DFT results

cubic TaVW2 (F-43m)
functional: r2SCAN
compression modulus: 256 GPa

tetragonal AgMnOTe (P4/nmm)
functional: r2SCAN
mean atoms-in-molecules (AIM) basin volume for Ag: 21.6 Å3
mean atoms-in-molecules (AIM) basin volume for Mn: 11.3 Å3
mean atoms-in-molecules (AIM) basin volume for O: 14.4 Å3
mean atoms-in-molecules (AIM) basin volume for Te: 32.3 Å3

tetragonal NiP2Zr (P4/nmm)
functional: r2SCAN
shear elastic modulus: 81.8 GPa
Young's modulus E: 210 GPa
Poisson ratio: 0.28
theoretical density: 6.08 g/cm^3
K: 162 GPa
universal anisotropy index A^U: 0.05

tetragonal OP4Y5 (I4)
functional: r2SCAN
shear elastic modulus: 58.6 GPa
Young's modulus E: 143 GPa
Poisson ratio: 0.22
theoretical density: 4.53 g/cm^3
K: 83.9 GPa
universal anisotropy index A^U: 0.31

TlMn2In2Cl7 (C2/m)
functional: r2SCAN+U+rVV10
Bader partial charge averaged over Tl sites: 0.80 e
Bader partial charge averaged over Mn sites: 1.46 e
Bader partial charge averaged over In sites: 0.81 e
Bader partial charge averaged over Cl sites: -0.76 e

orthorhombic CClNPbS (Pnma)
functional: r2SCAN
formation energy: -0.38 eV/atom

rhombohedral Br8GeRb6 (R-3)
functional: r2SCAN+rVV10
Ge quadrupolar coupling constant C_Q (absolute value): 1.34 MHz
highest NQR transition frequency for Ge: 0.223 MHz

orthorhombic Ca2FeO4 (Pbam)
functional: r2SCAN+U
mean atoms-in-molecules (AIM) basin volume for Ca: 11.3 Å3
mean atoms-in-molecules (AIM) basin volume for Fe: 7.5 Å3
mean atoms-in-molecules (AIM) basin volume for O: 13.4 Å3

orthorhombic Mn5Ru6Si (Immm)
functional: r2SCAN
ρλ along the worst axis: 32.4 ×10⁻¹⁶ Ω m²

orthorhombic Ga2Ge2InRhSc3 (Amm2)
functional: r2SCAN
Drude plasma frequency: 2.67 eV
√⟨v_F²⟩: 4.17 ×10⁵ m/s
λ × ρ_0: 29.9 ×10⁻¹⁶ Ω m²
minimum plasma energy ħω_p: 2.63 eV
maximum Drude plasma frequency: 2.75 eV
resistivity scaling figure of merit ρλ for the best axis: 24.4 ×10⁻¹⁶ Ω m²

monoclinic B2KO6SrY (P21/m)
functional: r2SCAN
formation energy: -3.05 eV/atom

monoclinic C3Ga3Mn4Mo2 (C2/c)
functional: r2SCAN
saturation magnetization: 0.91 T
spin polarization P at the Fermi energy: -12 %

monoclinic Ag4Au3Sn2 (C2/m)
functional: r2SCAN
ε_2^inter(3 eV): 6.4
ε_2^inter(5 eV): 4.3

trigonal Cu3FrSSe (P3m1)
functional: r2SCAN+rVV10
m_h (∥ ab): 0.73 m_0
hole eff. mass (c direction): 2.3 m_0

triclinic C13H10BrNO2 (P-1)
functional: r2SCAN+rVV10
shortest H–O distance: 0.97 Å
shortest C–H distance: 1.08 Å
shortest C–N distance: 1.29 Å
shortest C–O distance: 1.34 Å
minimum C–C interatomic distance: 1.38 Å
shortest C–Br distance: 1.90 Å

cubic InPtScZn (F-43m)
functional: r2SCAN
bare Drude plasma energy: 4.74 eV
lowest plasmon frequency: 12.84 eV
quasi-static Q_LSPR (−ε_1/ε_2) at 633 nm: 0.31
percentage of solar radiation absorbed by an opaque slab: 42 %
visible transmittance T_vis at a film thickness of 10 nm: 31 %
avg. Im ε_inter for λ from 800 to 2500 nm: 29

tetragonal Cu3Ge4PtSr2 (P-4m2)
functional: r2SCAN
ρλ along the worst axis: 29.2 ×10⁻¹⁶ Ω m²

La3Ge2Si2 (C2/m)
functional: r2SCAN
V_zz(Ge): 7.20 ×10²¹ V/m²
asymmetry parameter η of the Ge EFG tensor: 0.40
Ge quadrupolar coupling constant C_Q (absolute value): 34.1 MHz
highest NQR transition frequency for Ge: 5.61 MHz
V_zz(Si): -3.44 ×10²¹ V/m²
asymmetry parameter η of the Si EFG tensor: 0.67

orthorhombic BaF6RbZn (Imma)
functional: r2SCAN shifted to the HSE06 gap
refractive index n_a at 589 nm: 1.48
RI at 589 nm (along b): 2.05
index of refraction along c at a wavelength of 589 nm: 2.12

orthorhombic Ag5InLa6 (Cmmm)
functional: r2SCAN
abs. cross section per particle volume (small sphere in water, 400–700 nm): 25 μm²/μm³
abs. cross section per particle volume (small sphere in water, 700–1350 nm): 6.5 μm²/μm³

Te (R-3)
functional: r2SCAN+rVV10
hull distance: 27 meV atom⁻¹
atomization energy per atom: 2.48 eV/atom
theoretical density: 6.12 g/cm^3
SOC-corrected formation energy: 0.026 eV/atom
measured: Te (A8, P3121): density = 6.23 g/cm³ (X-ray); Te (P3121): cohesive energy = 2 eV per atom (0 K); Te (amorphous): formation enthalpy = 2.7 kcal/mol (298 K, amorphous precipitate)

triclinic C14H14Cl2CuN2 (P-1)
functional: r2SCAN+rVV10
Bader partial charge averaged over N sites: -1.32 e
Bader partial charge averaged over H sites: 0.07 e
Bader partial charge averaged over Cu sites: 1.02 e
Bader partial charge averaged over C sites: 0.13 e
Bader partial charge averaged over Cl sites: -0.64 e

monoclinic C2La (C2/c)
functional: r2SCAN
V/N: 17.3 A^3/atom
measured: C2La (I4/mmm): volume = 16.95 Å³/atom (diffraction)

cubic CdO12Rb4U3 (Im-3m)
functional: r2SCAN
Bader partial charge averaged over Rb sites: 0.85 e
Bader partial charge averaged over Cd sites: 1.38 e
Bader partial charge averaged over U sites: 2.97 e
Bader partial charge averaged over O sites: -1.14 e